Computed values

[DFT (PBEsol)] tetragonal NbCu3 in P4/mmm, No. 123: direction-averaged ρλ = 8.344 10⁻¹⁶ Ω m², in-plane ρλ product = 6.692 10⁻¹⁶ Ω m², product of resistivity and electron mean free path along the c direction = 16.48 10⁻¹⁶ Ω m², Hill-averaged Poisson ratio = 0.337, polycrystalline P-wave velocity = 5.292 km s⁻¹, shear sound speed (polycrystalline) = 2.624 km s⁻¹
[DFT (PBEsol)] NaBeP in P-6m2: minimum optical phonon frequency ω_min at the Γ point (imaginary modes negative) = 148.9 cm^-1
[HSE06 hybrid DFT] monoclinic AgAu2TeSe3Cl in Cm, No. 8: theoretical minimum direct band gap = 1.742 eV
[r2SCAN meta-GGA] tetragonal Zn2GeTe4 in I-42m, No. 121, uniaxially strained by -0.75% along [100]: minimum optical phonon frequency ω_min at the Γ point (imaginary modes negative) = 56.79 cm^-1
[r2SCAN meta-GGA] Cs3RbBr4 in Cmmm: formation energy per atom = -2.1 eV atom⁻¹
[DFT-LDA] orthorhombic InGa2P2Sb in Imm2, No. 44, -2.25% axial strain along [010] at fixed cross-section: strain energy per atom = 5.257 meV atom⁻¹, applied uniaxial stress (σ > 0 for tension) = -3.103 GPa
[r2SCAN meta-GGA] monoclinic Ga2Al4PNAs4 in Cm, No. 8: ρ = 4.105 g/cc, ⟨d_NN⟩ = 2.209 angstrom, lattice constant a = 6.631 angstrom, cell length b = 11.53 angstrom, cell parameter along the c axis = 6.625 angstrom, lattice angle β of the conventional cell = 109.0 °
[r2SCAN meta-GGA] rhombohedral ordered Ga0.875Al0.125P in R3m, No. 160: volume = 20 Å^3/atom
[DFT (PBEsol)] tetragonal Fe8In in I4/mmm, No. 139: minimum optical phonon frequency ω_min at the Γ point (imaginary modes negative) = 94.80 cm^-1
[revTPSS] tetragonal ruthenium diselenide in P42/mnm, No. 136: mean density of states in a window of roughly ±0.2 eV centred on E_F = 0.494 states/eV per atom
[HSE06+D3] orthorhombic LaBrI2 in Cmcm, No. 63, +3% isotropic strain within the (010) plane: theoretical minimum direct band gap = 3.629 eV, strain energy per atom = 12.89 meV atom⁻¹, average in-plane normal stress (+ tensile, − compressive) = 1.735 GPa
[DFT (PBEsol)] hexagonal Ta4Mo3 in P6/mmm, No. 191: single-crystal elastic constant C33 = 376.8 GPa, single-crystal elastic constant C44 = 42.09 GPa, highest Γ-point phonon frequency of the simulation cell = 327.3 cm^-1, Hill-averaged Poisson ratio = 0.377, polycrystalline P-wave velocity = 4.735 km s⁻¹, shear sound speed (polycrystalline) = 2.106 km s⁻¹
[TPSS] rhombohedral ordered Hg0.2Mg0.8Se0.4Te0.6 in R3m, No. 160 (remark: doubtful: it includes the strain energy of another functional's geometry): formation energy per atom = -0.9 eV atom⁻¹
[r2SCAN meta-GGA] monoclinic silicon in C2/m, No. 12, at a pressure of 0.5 GPa (remark: without LO-TO splitting): highest phonon wavenumber at q = 0 (without LO–TO splitting) = 546 cm^-1; vs measured: Si (Fd-3m) at ambient pressure: highest zone-centre phonon = 521 cm⁻¹ (at room temperature, by Raman spectroscopy)
[DFT (PBEsol)] rhombohedral Rb2InBiI6 in R-3, No. 148, constrained to the Cs2InBiI6 lattice (remark: doubtful): mean electronic dielectric constant ε_∞ = 6.853, static refractive index n(0) averaged over directions = 2.618
[r2SCAN meta-GGA] monoclinic ordered Si0.75Ge0.25 in C2/m, No. 12: volume = 21 Å^3/atom